Task: estimate the DFT-PBEsol result for MnFeCo4Ga2 (space group R3m, No. 160).
Answer: volume 11.2 Å³ per atom

In experiments on TaRu (Pm-3m) at ambient pressure, the volume is 16.19 Å³/atom (diffraction).
Task: estimate the DFT (LDA) result for B2 TaRu (space group Pm-3m, No. 221) (at 3 GPa).
Answer: volume 15.0 Å³ per atom